First-principles data

* tetragonal CrHfC2 (P4/mmm): PET-OMat-S (machine-learned potential) (remark: not the ground state) enthalpy of formation -0.21 eV per atom
* ScTiN2 (P4/mmm): LDA wavenumber of the lowest-lying optical phonon at the Brillouin zone centre (negative if imaginary) 291.2 cm-1
* trigonal CrHf2N3 (P-3m1): PBE (remark: not the ground state) magnetic moment 0.32 μB per atom
* orthorhombic GeSi3C3Sn (Pmm2): PET-OMAD-S (machine-learned potential) V/N 13.6 Å³/atom
* tetragonal Zr2SrBaO6 (P4/mmm), +6.75% shear strain between [100] and [001]: PET-OMAD-S (machine-learned potential) strain energy 14.91 meV/atom, shear stress τ 4.987 GPa
* rhombohedral GaInO3 (R3c): GW (G0W0@PBE) calculated smallest direct gap 3.178 eV [measured: GaInO3 (β-Ga2O3 type, C2/m): band gap = 3.3 eV (approximate)]
* 2H-SiC, -0.5% uniaxial strain along [0001]: LDA (remark: without LO-TO splitting) ω_max(Γ) 855 cm-1 [measured: unstrained SiC (3-layer polytype, F-43m): highest zone-centre phonon = 795 cm⁻¹ (Raman)]
* TaWS2Se2 (P3m1), +1% biaxial strain in the (0001) plane: r2SCAN+D3(BJ) V/N 20.3 Å³/atom
* tetragonal Ge2Zn2SeTe3 (P4/mmm), on the lattice of Ge2Sn2SeTe3: LDA (remark: doubtful) density of states within about 0.2 eV of the Fermi energy 0.297 states/eV per atom
* rhombohedral Ru4Mn (R-3m), on the lattice of MnFe4: PBEsol average nearest-neighbor distance 2.365 Å, average of the 12 shortest interatomic distances from the Ru site 2.425 Å
* hexagonal GaP (P6_3mc), on the lattice of GaAs: PBE K_0 39 GPa [measured: unstrained GaP (F-43m): bulk modulus = 88.8 GPa]
* trigonal Cd2CaAs2 (P-3m1), +1.5% biaxial strain in the (0001) plane: PBE (remark: doubtful: the gap is so narrow that the bands may be crossed or inverted) calculated E_gap 0.14 eV
* monoclinic Ge2Sc2SeTe4 (Cm): PBEsol K_0 44 GPa
* Sc2Bi2SeTe5, nanosheet: HSE06 calculated smallest direct gap 1.851 eV
* orthorhombic Zn4MgSeTe4 (Imm2), +1.2% uniaxial strain along [001]: PBE average electron effective mass 0.10 m₀
* FeSi-type RuSi: AM05 Poisson's ratio (Voigt–Reuss–Hill average) 0.288, longitudinal sound speed in the polycrystalline material 6.902 km s⁻¹, polycrystalline transverse sound velocity 3.769 km s⁻¹, Debye temperature from elastic constants 534.4 K